Calculated properties

Q: What does HSE06+D3 give for EuSe2 [I4/mcm]?
A: The a-axis lattice constant is 6.288 Å and the lattice constant c is 7.663 Å.
Measurements on EuSe2 (I4/mcm) find a = 6.396, c = 7.859 Å (tetragonal, single crystal, 273 K, single-crystal X-ray diffraction).

Q: What does r2SCAN+rVV10, corrected for spin-orbit coupling give for alpha-BiB3O6 [C2]?
A: The enthalpy of formation is -2.3 eV atom⁻¹.

Q: What does B3LYP give for LuNiC2 (lutetium nickel carbide) [Amm2, no. 38]?
A: The a-axis lattice constant is 3.530 Å, the cell parameter along the b axis is 4.478 Å and the lattice constant c is 6.015 Å.
Experimentally, LuNiC2 (Amm2) has a = 3.451, b = 4.479, c = 5.986 Å (single crystal, 298 K, single-crystal XRD, on the paper's own axes).

Q: What does optB86b-vdW give for YAuGe [P63mc]?
A: The volume is 21 A^3/atom.
In experiments on YAuGe (P63mc), the volume is 20.52 Å³/atom (diffraction).

Q: What does an optimally tuned hybrid give for Sm2Ti2O5S2 [I4/mmm] (on the r2SCAN structure) (remark: 4f levels left out)?
A: The computed E_g is 2.5 eV.
In experiments on it, the band gap is 2.13 eV.

Task: estimate the MS2 result for BaIn2O4 (barium indium oxide) [P21/c, no. 14].
Answer: enthalpy of formation -1.9 eV atom⁻¹

Task: estimate the DFT-LDA result for TaMn2 [P63/mmc].
Answer: magnetic moment per atom 0.0 Bohr magnetons per atom

Q: What does DFT (PBE) give for CrB (chromium boride) [Cmcm, no. 63]?
A: The spin magnetic moment of Cr is 0.00 μ_B.

Q: What does hybrid DFT (HSE06) give for the Th-Rh compound Th7Rh3 [P63mc, no. 186]?
A: The enthalpy of formation is -0.7 eV atom⁻¹.
In the lab, it shows a formation enthalpy of -757.3 kJ/mol, or -0.7849 eV/atom (hexagonal, 298 K).

Task: estimate the r2SCAN0 result for Cu3PS4 [Pmn21, no. 31].
Answer: a-axis lattice constant 7.259 Å, cell parameter along the b axis 6.314 Å and lattice constant c 6.058 Å
As measured, it has a = 7.282, b = 6.339, c = 6.075 Å (diffraction, on the paper's own axes).

Task: estimate the vdW-DF2 result for wurtzite ZnS [P63mc, no. 186].
Answer: stiffness matrix element C33 118 GPa, stiffness matrix element C44 24.9 GPa and stiffness matrix element C66 29.1 GPa
As measured, ZnS (P63mc) has a C33 of 138 GPa (single crystal, ultrasonic), a C44 of 28.6 GPa and a C66 of 32.4 GPa.

Task: estimate the r2SCANh result for CrF3 [R-3c].
Answer: a-axis lattice constant 4.945 Å and lattice constant c 13.235 Å
In the lab, it shows a = 4.989, c = 13.219 Å (VF3 type).

Task: estimate the MS2 result for NaOsO3 (sodium osmium oxide) [Pnma, no. 62] (remark: in its own antiferromagnetic order).
Answer: magnetic moment per atom 0.0 Bohr magnetons per atom

Q: What does DFT (r2SCAN) give for KOs2O6 (potassium osmium oxide) [Fd-3m, no. 227]?
A: The crystal cohesive energy is 5.08 eV atom⁻¹.

Task: estimate the MS2 result for CdSc2S4 (cadmium scandium sulfide) [Fd-3m, no. 227].
Answer: a-axis lattice constant 10.768 Å
As measured, it has a = 10.733 Å (spinel).

Task: estimate the PBE+D3 result for Hg3AsS4Cl [P63mc].
Answer: a-axis lattice constant 7.518 Å and lattice constant c 8.844 Å
Measurements on it find a = 7.451, c = 9.003 Å (hexagonal).

Q: What does DFT (PBEsol) give for rock-salt EuS [Fm-3m]?
A: The a-axis lattice constant is 5.727 Å.
Experiment gives EuS (Fm-3m) a = 5.96 Å (NaCl type).

Q: What does DFT (r2SCAN) give for A15 Nb3Sn [Pm-3n]?
A: The volume is 19 A^3/atom.
In the lab, it shows a volume of 18.33 Å³/atom (diffraction).

Task: estimate the vdW-DF-cx result for D022 VAl3 [I4/mmm].
Answer: spin magnetic moment of V 0.00 μ_B

Q: What does r2SCAN+D3 give for AlB2-type TaB2?
A: The volume is 9 A^3/atom.
As measured, it has a volume of 8.81 Å³/atom (diffraction).

Task: estimate the HSE06, corrected for spin-orbit coupling result for stibiocolumbite (NbSbO4).
Answer: computed direct band gap 3.87 eV
When NbSbO4 (Pna21) is measured, the band gap is 3.1 eV (powder).

Task: estimate the PBE+U result for CuFeS2 (copper iron sulfide) [I-42d, no. 122] (remark: without LO-TO splitting).
Answer: highest-frequency Γ mode without LO–TO splitting 317 1/cm

Q: What does DFT (PBE) give for Mn3B4 (manganese boride) [Immm, no. 71]?
A: The volume is 8 A^3/atom.
In experiments on Mn3B4 (Immm), the volume is 8.24 Å³/atom (diffraction).

Task: estimate the PBE+D3 result for paratellurite (TeO2).
Answer: volume 15 A^3/atom
Experiment gives TeO2 (P41212) a volume of 14.66 Å³/atom (diffraction).

Task: estimate the PBE0 result for B2 ScPd.
Answer: volume 18 A^3/atom
Experimentally, it has a volume of 17.69 Å³/atom (diffraction).

Q: What does r2SCAN, corrected for spin-orbit coupling give for IrS2 (iridium sulfide) [Pnma, no. 62]?
A: The enthalpy of formation is -0.5 eV atom⁻¹.
In experiments on it, the formation enthalpy is -133.1 kJ/mol (orthorhombic, 298 K).

Q: What does r2SCAN0 give for monoclinic Nd2Ti2O7 [P21, no. 4] (remark: of the electrons alone, at long wavelengths)?
A: The refractive index is 2.11 and the refractive index anisotropy (Δn) is 0.0828.

Q: What does LAK give for Y2Mo4O15 (yttrium molybdenum oxide) [P21/c, no. 14]?
A: The enthalpy of formation is -2.7 eV atom⁻¹.

Task: estimate the rVV10 result for zinc-blende HgTe.
Answer: a-axis lattice constant 6.675 Å
In the lab, it shows a = 6.46 Å (sphalerite, 298 K).

Q: What does optB88-vdW give for LiSrBO3 [P21/c, no. 14]?
A: The enthalpy of formation is -2.9 eV atom⁻¹.

Task: estimate the hybrid DFT (HSE06) result for L12 LiAl3.
Answer: volume 16 A^3/atom

Task: estimate the BLYP result for half-Heusler LaPdBi.
Answer: stiffness matrix element C33 99.9 GPa, stiffness matrix element C44 23.6 GPa and stiffness matrix element C66 23.6 GPa